Calculated properties

r²SCAN gives In2Pd8P [Immm, No. 71] a volume of 15.9 Å^3/atom. r²SCAN predicts that La2W2Si2C [C2/m] has a volume of 19.5 Å^3/atom. r²SCAN gives Al3IrY10 [P63/mmc, No. 194] a volume of 27.7 Å^3/atom. r²SCAN gives ordered Sr0.75Ca0.25Zn [P4/mmm, No. 123] a volume of 28.1 Å^3/atom. r²SCAN gives InAg2Ba2 [C2/m, No. 12] a volume of 33.0 Å^3/atom. r²SCAN predicts that Au3PoO6 [C2/m, No. 12] has a volume of 14.9 Å^3/atom. r²SCAN predicts that Sc8As3PS3 [R-3m, No. 166] has a volume of 20.0 Å^3/atom. r2SCAN+U predicts that In2CeNaI6 [R3, No. 146] has a volume of 45.1 Å^3/atom. r²SCAN predicts that GaCoAsO [P4/nmm, No. 129] has a volume of 15.6 Å^3/atom. r²SCAN predicts that ZnIrTaO6 [P42nm] has a volume of 11.1 Å^3/atom. r²SCAN gives Ga2Mg3Ba2 [C2/m, No. 12] a volume of 30.2 Å^3/atom. r2SCAN+rVV10 predicts that Si2C2H3Cl5 [P-1, No. 2] has a volume of 18.4 Å^3/atom. Experimentally, it has a volume of 18.94 Å³/atom (293 K, diffraction). r2SCAN+rVV10 gives HgC2NH8Br3 [P21/m, No. 11] a volume of 14.3 Å^3/atom. r2SCAN+U+rVV10 gives ordered Rb0.5Na0.5FeBr4 [C2/m, No. 12] a volume of 34.2 Å^3/atom. r²SCAN gives Ni2CoSc2 [Immm, No. 71] a volume of 15.2 Å^3/atom. r2SCAN+rVV10 gives C12H14CoN4O4S2 [P-1] a volume of 10.6 Å^3/atom.